| Crystal | Space group | lab value | Theory | Remark | Maximum zone-center phonon frequency (no LO-TO splitting) [cm⁻¹] |
|---|---|---|---|---|---|
| AlN (aluminum nitride) | F$\bar{4}$3m | AlN (F-43m): highest zone-centre phonon 646 cm⁻¹ (film, infrared spectroscopic ellipsometry) | DFT-HSE06 | without LO-TO splitting | 665 |
| covellite CuS | P6$_3$/mmc | CuS (hexagonal, P63/mmc): highest zone-centre phonon 474 cm⁻¹ (film, Raman spectroscopy) | optB88-vdW | without LO-TO splitting | 418 |
| 1T-TiSe2 | P-3m1 | - | r²SCAN+rVV10, harmonic | without LO-TO splitting | 303 |
| NaCl-type INa | - | INa (Fm-3m): highest zone-centre phonon 115 cm⁻¹ (film, far-infrared transmission) | AM05 | without LO-TO splitting | 103 |
| scheelite-type BaMoO$_4$ | - | highest zone-centre phonon 892 cm⁻¹ (spontaneous Raman) | PET-OMat, harmonic, on a structure that the potential relaxed and DFT didn't | without LO-TO splitting | 823 |
| CoSb$_3$ (cobalt antimonide) | Im$\bar{3}$ | highest zone-centre phonon 275 cm⁻¹ (skutterudite, highest infrared-active F_u mode, far-infrared spectroscopy) | LAK | without LO-TO splitting | 254 |
| Cs$_2$HfF$_6$ (cesium hafnium fluoride) | P$\bar{3}$m1 | - | revTPSS | without LO-TO splitting | 577 |
| tenorite (CuO) | - | highest zone-centre phonon 625 cm⁻¹ (monoclinic (tenorite), powder, 300 K, Raman spectroscopy) | revTPSS | without LO-TO splitting | 549 |
| Cs2SnI6 | Fm-3m | - | vdW-DF2 | without LO-TO splitting | 126 |
| ZnCo$_2$O$_4$ (zinc cobalt oxide) | Fd$\bar{3}$m | ZnCo2O4 (spinel, Fd-3m): highest zone-centre phonon 686.31 cm⁻¹ (A1g, highest Raman mode, cation-disordered electrodeposited film, Raman spectroscopy) | AM05 | without LO-TO splitting | 692 |
| cubic CoO | Fm$\bar{3}$m | highest zone-centre phonon 335.7 cm⁻¹ (rocksalt, paramagnetic, single crystal, 295 K, infrared reflectivity) | r²SCAN0 | without LO-TO splitting | 368 |
| CsCl-type CsI | Pm-3m | highest zone-centre phonon 63.71 cm⁻¹ (measured phonon dispersion) | DFT-PBE | without LO-TO splitting | 46 |
| 1T-S$_2$Zr | - | highest zone-centre phonon 334 cm⁻¹ (1T trigonal, 300 K, micro-Raman spectroscopy) | r²SCANh | without LO-TO splitting | 334 |
| orthorhombic Sb$_2$Se$_3$ | - | highest zone-centre phonon 213 cm⁻¹ (at 300 K, by Raman spectroscopy, on a single crystal) | HSE06+D3 | without LO-TO splitting | 237 |
| AsCNb$_2$ MAX phase | - | - | revPBE+D3 | without LO-TO splitting | 644 |
| HgCl (mercury chloride) | I4/mmm | highest zone-centre phonon 270 cm⁻¹ (A1g symmetric Hg-Cl stretch, Raman) | PET-OMAD, harmonic, on a structure that the potential relaxed and DFT didn't | without LO-TO splitting | 268 |